First-principles data

Compound	Symmetry	Method	Mean atomic volume [Å^3/atom]	measured
cuprite-type argentous oxide	-	DFT-r2SCAN	17.9	volume = 17.98 Å³/atom (diffraction)
CaScGeH	P-6m2, no. 187	DFT-PBEsol	18.8	-
MgAu	P4/nmm, no. 129	DFT (LDA)	17.5	MgAu (Pm-3m): volume = 17.31 Å³/atom (diffraction)
B2 PdCu	-	PET-OMat-S (machine-learned potential)	13.6	volume = 13.34 Å³/atom (diffraction)